Simulation summary

compound  symmetry  case  expt.  theory  computed bandgap [eV]
Co5Te8  C2/m  -  -  N12  0.00
36H-SiC  P3m1  +1% biaxial strain in the (0001) plane  unstrained SiC (6H, P63mc): band gap 3.0 eV (indirect)  optB86b-vdW  1.84
Cd2MgO5Zn2  I-4m2  +1.6% (001) biaxial strain  -  SCAN+rVV10  0.78
L12 TiPt3  Pm-3m  -  -  HSE  0.00
B4Nb3  Immm  -1% (100) biaxial strain  unstrained B4Nb3 (Immm): band gap 0 eV (metallic, no gap)  HSE  0.00
HgPbSe2  Amm2  at 4 GPa  -  DFT-LDA  0.00
IrRu6  R-3m  in the IrCo6 lattice  -  r²SCAN  0.00
FGeO3PbTl  P-6m2  at 15 GPa  -  HSE  2.43
CoFe2Ge  F-43m  -  -  rMS-RPBEl  0.00
BiCd4Na4P2Sb  Pm  under +3.38% shear between [100] and [010]  -  BEEF-vdW  0.00
F3In2P3Sc2  C2  -1.5% axial strain in the [010] direction  -  GW (G0W0 from PBE)  1.16
B2 AlPt  -  -  AlPt (P213): band gap 0 eV (a metal, no gap)  AM05+SOC  0.00